Compound  Symmetry  Case  measured  Method  Result
Y4MgRu2Zn  No. 166  -  -  DFT-r2SCAN  imaginary part of the interband dielectric function at 3 eV 12; imaginary part of the interband dielectric function at 5 eV 8.5
As8Se9  R-3m  -  -  r²SCAN+rVV10  real part of the dielectric constant at a wavelength of 633 nm 25; imaginary part of the dielectric function at 633 nm 37
NiMn5(PO4)6  No. 146  -  -  r²SCAN+U  Ni-site Vzz 0.59 ×10²¹ V/m²; asymmetry parameter η of the Ni EFG tensor 0.00; Ni quadrupolar coupling constant CQ (absolute value) 2.30 MHz; maximum nickel nuclear quadrupole resonance (NQR) frequency 1.15 MHz
SrSn3O4  P-62c  -  -  r²SCAN shifted to the HSE06 gap  calculated absorption edge offset above Eg 0.11 eV; energy at which direct absorption first reaches 10 per micrometre 3.36 eV; absorption coefficient at 589 nm from direct transitions 0.00 per μm; ideal PCE at 0.5 μm absorber thickness (direct transitions only) 13.4 %
Na4Zr2TiO4(CO3)4  No. 15  -  volume 11.19 Å³/atom (diffraction)  DFT-r2SCAN  mean atomic volume 11.1 Å³/atom
VMn2CoIr2Ga2  No. 115  193Ir Mössbauer effect  -  DFT-r2SCAN  ⟨δ⟩ relative to Ir metal 0.27 mm/s
NaBaMoF6  P312  -  -  DFT-HSE06  calculated Eg 4.40 eV
CsAcW2O7  P4/mmm  -  -  r²SCAN+U  average electron effective mass 2.00 m_0
Sc4IrCl4  No. 15  -  -  DFT-r2SCAN  dNN(Sc–Ir) 2.58 Å; dNN(Sc–Cl) 2.66 Å
GaHSe  No. 8  -  -  r²SCAN with spin–orbit coupling  VB spin splitting 2 meV; CB spin splitting 57 meV
C13H15N3O8  No. 2  -  -  DFT-HSE06  calculated lowest direct bandgap 4.26 eV; calculated band gap including spin-orbit coupling 4.24 eV
chromium difluoride  No. 14  -  -  DFT-HSE06  calculated Eg 3.73 eV
Th2Ga2Te  R-3m  -  -  r²SCAN+rVV10  absorption cross section per unit volume of a small sphere in water from 400 to 700 nm 17 μm²/μm³; absorption cross section per unit volume of a small sphere in water from 700 to 1350 nm 6.1 μm²/μm³
K2YNpSe4  No. 10  -  -  r²SCAN+rVV10  abs(m_spin) on Np (SOC) 3.58 μ_B; total spin moment (SOC included) 3.87 μB per formula unit
Rb2SrP2O7  No. 15  -  -  DFT-r2SCAN  Rb 4p electron count per atom (filled states) 6.0; mean energy of the filled rubidium 4p states measured from the valence band edge -8.77 eV; P 3p electron count per atom (filled states) 1.1; mean energy of the filled phosphorus 3p states measured from the valence band edge -4.67 eV; O 2p electron count per atom (filled states) 5.1; mean energy of the filled oxygen 2p states measured from the valence band edge -2.31 eV
ZrNbRh6  No. 194  -  -  DFT-r2SCAN  elastic stiffness constant C11 437 GPa; elastic stiffness constant C12 164 GPa; elastic stiffness constant C13 148 GPa; elastic stiffness constant C33 470 GPa; elastic stiffness constant C44 109 GPa